First-principles data

crystal, symmetry, functional, volume per atom [A^3/atom], experimental value
Cr1 Ge2 S2 Se1, #71, PBEsol, 18.5, -
Co1 Mn1 Si1, #62, LDA, 10.9, volume = 12.34 Å³/atom (diffraction)
Hf1 N4 Ti3, #12, r2SCAN, 10.1, -
Ge3 N8 Si3, #6, PET-MAD-S 1.6 (machine-learned potential), 11.3, -
Hf1 O3 Zn1, #161, PET-OMat-S (machine-learned potential), 11.9, -
BaZrFe4P4, C2/m, PBE, 14.9, -
HfMnGe, P-62m, PBEsol, 15.5, -
SrPbZrTiO6, P4mm, MACE-MPA-0 (machine-learned potential), 13.9, -
Co2 Fe1 Ti1, #225, EAM (force field), 12.6, -
S3 Se1 Sn2, #8, PET-MAD-S 1.6+D3(BJ) (machine-learned potential), 23.7, -
Nb2 Ni1 S5, #63, PBE+D3(BJ), 18.7, -
m-ZrO2, -, PBEsol, 11.6, volume = 11.74 Å³/atom (diffraction)
half-Heusler LiMgP, -, rev-vdW-DF2, 18.0, -
As2 B1 Cs1 O8 Zn1, #2, LDA, 14.6, -
H4 K2 Na2 S3 Se1, #8, r2SCAN, 21.1, -
NbRu2Al, P4/mmm, PET-OMAD-S (machine-learned potential), 14.4, NbRu2Al (Fm-3m): volume = 14.43 Å³/atom (diffraction)
Al8 La3 Y1, #115, PET-OMAD-S (machine-learned potential), 21.1, -
O3-LiMoO2, -, PBEsol, 8.8, -
Cd2 Se1 Te3 Zn2, #42, PBE, 31.1, -
Re1 Si4 V1, #12, PBEsol, 12.6, -
Ca2 O4 Pb1, #55, PET-OMAD-S (machine-learned potential), 13.7, volume = 13.73 Å³/atom (diffraction)
Al3PN2, Cmc21, PET-OMAD-S (machine-learned potential), 13.0, -
As2 Au1 Ba2 Pt1, #187, PET-MAD-S 1.6 (machine-learned potential), 26.7, -
LiGaO2, P41212, PBEsol, 11.4, LiGaO2 (Pna21): volume = 10.75 Å³/atom (diffraction)